First-principles data

cubic MoRe in Pm3̄m, 16 GPa; DFT (PBE); electronic DOS in a window of about ±0.2 eV centered on the Fermi energy: 0.907 states/eV per atom; Fermi-surface average of vF: 6.451 10⁵ m/s
W2Mo in P-3m1, +3% biaxial strain in the (0001) plane; SCAN; electronic DOS in a window of about ±0.2 eV centered on the Fermi energy: 0.459 states/eV per atom; Fermi-surface average of vF: 7.995 10⁵ m/s
cubic BaSrFeBiO₆ in F4̄3m, ε_[110] = +0.5%, uniaxial; DFT (PBEsol) (remark: not the ground state; doubtful); electronic DOS in a window of about ±0.2 eV centered on the Fermi energy: 0.096 states/eV per atom; degree of spin polarisation around EF: -75.38 %
hexagonal tantalum nitride in P6₃/mmc; LAK; electronic DOS in a window of about ±0.2 eV centered on the Fermi energy: 0.237 states/eV per atom
WGeSn in C2/m; DFT (PBE); electronic DOS in a window of about ±0.2 eV centered on the Fermi energy: 0.321 states/eV per atom
trigonal TiOsAs in P31m; DFT (PBEsol) (remark: doubtful: the cell's symmetry or starting geometry may have kept it from a lower structure); electronic DOS in a window of about ±0.2 eV centered on the Fermi energy: 0.736 states/eV per atom
monoclinic K₂PbSiTe₄ in C2/m, biaxially strained by -0.75% in the (001) plane; DFT (PBE); electronic DOS in a window of about ±0.2 eV centered on the Fermi energy: 0.507 states/eV per atom; energy difference ΔE with respect to the unstrained lattice: 0.597 meV per atom; direction-averaged in-plane stress σip (positive for tension): -0.344 GPa
rhombohedral IrCu₂In in R3m, 2.5 GPa; DFT (PBEsol); electronic DOS in a window of about ±0.2 eV centered on the Fermi energy: 0.488 states/eV per atom
tetragonal KLaSn₂Te₆ in P4/mmm; revPBE (remark: doubtful); electronic DOS in a window of about ±0.2 eV centered on the Fermi energy: 0.415 states/eV per atom
LaRhGe3 in I4mm; rev-vdW-DF2; electronic DOS in a window of about ±0.2 eV centered on the Fermi energy: 0.326 states/eV per atom
orthorhombic TiTaW₆ in Pmmm, (001)-plane biaxial strain: +1.6%, cell clamped out of plane; SCAN; electronic DOS in a window of about ±0.2 eV centered on the Fermi energy: 0.525 states/eV per atom
rock-salt zirconium carbide; DFT (r2SCAN); electronic DOS in a window of about ±0.2 eV centered on the Fermi energy: 0.131 states/eV per atom; G_VRH: 171.9 GPa; aggregate Young's modulus Y (VRH): 413.2 GPa; elastic stiffness c11: 474.9 GPa; elastic stiffness c12: 108.7 GPa; elastic stiffness c44: 164.9 GPa [experiment: shear modulus = 172 GPa (single crystal, 298 K, carbon-deficient, C/Zr 0.89-0.94), Young's modulus = 400 GPa (B1), C11 = 472 GPa (rock salt, single crystal), C12 = 98.7 GPa (cubic, single crystal, 298 K), C44 = 160 GPa (roughly, at room temperature, from phonon dispersion curves)]
C54 titanium disilicide in Fddd, 6 GPa; DFT (PBEsol); electronic DOS in a window of about ±0.2 eV centered on the Fermi energy: 0.352 states/eV per atom
trigonal HfZrN₂ in P3̄m1, ε_[112̄0] = -0.75%, uniaxial; DFT (r2SCAN); electronic DOS in a window of about ±0.2 eV centered on the Fermi energy: 0.266 states/eV per atom; energy difference ΔE with respect to the unstrained lattice: 1.108 meV per atom; axial stress under uniaxial loading (tensile positive): -3.683 GPa
tantalum disulfide, nanosheet, keeping the TaSe₂ lattice; DFT (PBE); electronic DOS in a window of about ±0.2 eV centered on the Fermi energy: 0.857 states/eV per atom
HfSiTe, sheet; DFT (r2SCAN) (remark: doubtful); electronic DOS in a window of about ±0.2 eV centered on the Fermi energy: 0.285 states/eV per atom
cubic FeCo₃ in Pm3̄m; DFT (LDA); electronic DOS in a window of about ±0.2 eV centered on the Fermi energy: 1.306 states/eV per atom; degree of spin polarisation around EF: -44.83 %; largest single-site spin moment (m_max): 2.449 μB
orthorhombic InSn₅ in F222; DFT (PBE); electronic DOS in a window of about ±0.2 eV centered on the Fermi energy: 0.510 states/eV per atom
trigonal Ga₂AlN₂As in P3m1, ε_[112̄0] = +2.4%, uniaxial; DFT (PBEsol); electronic DOS in a window of about ±0.2 eV centered on the Fermi energy: 0.155 states/eV per atom; energy difference ΔE with respect to the unstrained lattice: 2.559 meV per atom; axial stress under uniaxial loading (tensile positive): 2.262 GPa
hexagonal PbMgS₂ in P6̄m2; rev-vdW-DF2 (remark: doubtful); electronic DOS in a window of about ±0.2 eV centered on the Fermi energy: 0.150 states/eV per atom
trigonal Ge₂SbInO₅ in P3m1; DFT (LDA); electronic DOS in a window of about ±0.2 eV centered on the Fermi energy: 0.330 states/eV per atom
hexagonal VNbSe₄ in P6̄m2; PBE+D3(BJ); electronic DOS in a window of about ±0.2 eV centered on the Fermi energy: 0.579 states/eV per atom; degree of spin polarisation around EF: -17.35 %; largest single-site spin moment (m_max): 0.895 μB
AlB2-type yttrium diboride in P6/mmm, biaxially strained by +1.6% in the (0001) plane; DFT (PBEsol); electronic DOS in a window of about ±0.2 eV centered on the Fermi energy: 0.319 states/eV per atom; Fermi-surface average of vF: 6.042 10⁵ m/s; energy difference ΔE with respect to the unstrained lattice: 7.310 meV per atom; direction-averaged in-plane stress σip (positive for tension): 6.097 GPa
K2NiF4-type Sr₂MoO₄, 4 GPa; DFT (PBEsol); electronic DOS in a window of about ±0.2 eV centered on the Fermi energy: 0.340 states/eV per atom